{"formula": "β-cobalt monoaluminide", "xc": "PBE", "Debye temperature from elastic constants [K]": 616.4, "measured": "Debye temperature = 630 K (calorimetric, adiabatic low-temperature calorimetry)"}
{"formula": "YGa2AlN4", "sg": "P2/m", "xc": "LDA", "Debye temperature from elastic constants [K]": 636.5}
{"formula": "AlN", "sg": "P63/mmc", "case": "started as NiAs type", "xc": "MACE-MPA-0 (machine-learned potential)", "Debye temperature from elastic constants [K]": 1220, "measured": "AlN (wurtzite, P63mc): Debye temperature = 950 K (0 K, calorimetric)"}
{"formula": "CrW3C2N2", "sg": "Fmm2", "xc": "PBEsol", "Debye temperature from elastic constants [K]": 651.4}